LuFe6Ge6 (P6/mmm): calculated and measured properties

Lattice constant c: lab: 8.083 Å (powder X-ray diffraction) | calculated: PBE 8.113 Å
Lattice constant a: lab: 5.097 Å (powder X-ray diffraction) | calculated: PBE 5.076 Å